r2SCAN with spin-orbit coupling predicts that Zr3Po3I2Cl12 (space group P2, No. 3) has a spin splitting at the top of the valence band with the r2SCAN meta-GGA of 276 meV, a linear spin-splitting coefficient at the valence band maximum (r2SCAN) of 2.04 eV Å, a r2SCAN Rashba fraction of the VBM spin texture of 8 %, a uniaxial share of the spin texture around the valence band maximum, calculated with r2SCAN of 100 % and a r2SCAN overall share of valence-band-edge spins along a single axis of 100 %.
r2SCAN meta-GGA gives Al2GaLi3O6 (space group Pna21, No. 33) an atomic volume of 10.3 Å³ per atom.
phonons alone in PBEsol, at 300 K predicts that LiAu2 (space group Immm) has an electron mean free path at 300 K of 22.8 nm.
r2SCAN meta-GGA predicts that CuGaSi2P4 (space group Pmn21) has an atomic volume of 18.4 Å³ per atom.
r2SCAN+rVV10 gives ZnMgNa2P2 (space group Ibam, No. 72) a mass per unit volume of 2.78 g/cc, an energy above the lowest-energy combination of other phases of 10 meV per atom and a cohesive energy of the solid of 2.78 eV atom⁻¹.
an optimally tuned hybrid (PBE-based) predicts that BiSI (space group Pmmn, No. 59) has a tuned amount of Fock exchange in the short range of 35.8 % and a Wannier function spread (tuning orbital) of 2.46 Å².
r2SCAN meta-GGA predicts that CsScPb (space group P4/nmm) has a net spin moment of 0.00 μB per atom.
r2SCAN+rVV10 predicts that BiKTe (space group P4/nmm, No. 129) has a mass per unit volume of 5.62 g/cc, an energy above the lowest-energy combination of other phases of 260 meV per atom, a cohesive energy of the solid of 2.47 eV atom⁻¹ and an electronic density of states at the Fermi level N(E_F) of 0.32 per eV per atom.
DFT-LDA gives ZrSc2O5 (space group P-1, No. 2) a formation energy of -3.87 eV atom⁻¹.
r2SCAN+D4 predicts that SbF3 (space group Ama2, No. 40) has a mass per unit volume of 4.66 g/cc and an energy above the lowest-energy combination of other phases of -80 meV per atom. In experiments on it, the density is 4.38 g/cm³ (orthorhombic, 298 K).
GGA-PBEsol predicts that CsScCl3 (space group P63/mmc) has an atomic volume of 27.6 Å³ per atom. Experiment gives it a volume of 28.28 Å³/atom (diffraction).
Boltzmann equation in r2SCAN gives GaLiF3 (space group P-31m, No. 162) (temperature: 300) a r²SCAN-calculated mean κ_ph at 300 K of 4.01 W m-1 K-1.
r2SCAN meta-GGA predicts that Ba2ZnTeO6 (space group R-3m) has an ε_∞ (r2SCAN) of 3.96.
r2SCAN+D4 predicts that Mo2Ti (space group I4/mmm, No. 139) has a spectral width of the hyperbolic region of 0.00 eV, a chroma √(a*² + b*²) of 1, a CIE L* of 82, a redness (a*) of 1, a yellowness (b*) of -1 and a minimum plasma energy over polarizations of 4.45 eV.
a calculation of effective masses (r2SCAN on HSE06's structure, without spin-orbit coupling) predicts that Mg2Si (space group Fm-3m, No. 225) has a direction-averaged hole mass of 0.38 m_e, an electron effective mass for density of states calculations of 0.61 m_e, a m*_e along the lightest axis of 0.29 m_e, a maximum directional electron effective mass of 0.29 m_e, an energy separation to the next conduction band at the CBM of 0.33 eV and a hole density-of-states effective mass of 1.89 m_e. Experiment gives it a hole mass of 0.9 m_e (CaF2 type, two degenerate upper valence bands, single value) and an electron mass of 0.46 m_e (quoted from Madelung's handbook).
GGA-PBEsol gives ZnNaP (space group P63/mmc, No. 194) a net spin moment of 0.00 μB per atom.